DFT results

lead chloride phosphate (P63/m, no. 176) by PBEsol -> formation energy -1.91 eV per atom
YB6 (Pm-3m) by vdW-DF-cx -> isotropic shear modulus 74.1 GPa, isotropic Young's modulus 195 GPa, isotropic Poisson's ratio 0.313, elastic constant C11 459 GPa, elastic constant C12 30.7 GPa, elastic constant C13 30.7 GPa; vs experiment: Young's modulus = 383 GPa
NiAs-type manganese monoarsenide by PBE -> spin moment of Mn 2.89 μB, spin moment of As 0.11 μB; vs experiment: ordered moment = 2.7 μB (powder, for Mn, 293 K, form factor extrapolated to H = 0, neutron diffraction), ordered moment = 0.23 μB (NiAs type, for As, magnitude only, polarized neutron diffraction)
cobalt monoboride (Pnma, no. 62) by r2SCAN -> volume 7.6 Å³ per atom; vs experiment: volume = 7.86 Å³/atom (diffraction)
half-Heusler titanium cobalt antimonide (F-43m, no. 216) by PBE -> computed band gap 1.07 eV
Ti2AlC MAX phase by vdW-DF3-opt2 -> elastic constant C33 279 GPa, elastic constant C44 113 GPa, elastic constant C66 123 GPa
ZnCo2O4 (Fd-3m) by r²SCANh -> highest phonon at Γ with LO-TO splitting 748 cm⁻¹
B2 HfRu (Pm-3m) by PET-OMATPES (a learned potential that was trained on r²SCAN), at its own relaxed structure and not DFT's -> formation energy -0.91 eV per atom; vs experiment: formation enthalpy = -183.6 kJ/mol, or -0.9514 eV/atom (calorimetry)
diiron phosphide (P-62m, no. 189) by vdW-DF-cx -> volume 10.7 Å³ per atom; vs experiment: volume = 11.46 Å³/atom (diffraction)
T′-Nd2CuO4 (I4/mmm) by optB86b-vdW (remark: the same as without the splitting, since it is a metal in optB86b-vdW) -> highest phonon at Γ with LO-TO splitting 506 cm⁻¹
α-anhydrous sodium tetraborate by vdW-DF3-opt2 -> lattice constant a 6.526 Å, lattice constant b 8.589 Å, lattice constant c 10.457 Å, cell angle α 93.33 degrees, cell angle β 94.87 degrees, cell angle γ 90.60 degrees
cotunnite-type thorium disulphide by r²SCAN+D4 -> formation energy -2.34 eV per atom; vs experiment: formation enthalpy = -149.3 kcal/mol (298 K, emf)
NdB6 (Pm-3m) by PBEsol -> formation energy -0.47 eV per atom; vs experiment: formation enthalpy = -327 kJ/mol (at 298 K)
c-boron monoarsenide by vdW-DF3-opt2 (remark: without LO-TO splitting) -> highest zone-center phonon 681 cm⁻¹; vs experiment: highest zone-centre phonon = 697.7 cm⁻¹ (zinc blende, single crystal, Raman spectroscopy)
wolframite-type magnesium molybdate (P2/c, no. 13) by B3LYP -> computed least direct gap 4.30 eV; vs experiment: MgMoO4 (C2/m): band gap = 4.97 eV (single crystal, optical absorption edge)
IrSe2 (Pnma) by HSE06, corrected for spin-orbit coupling -> formation energy -0.48 eV per atom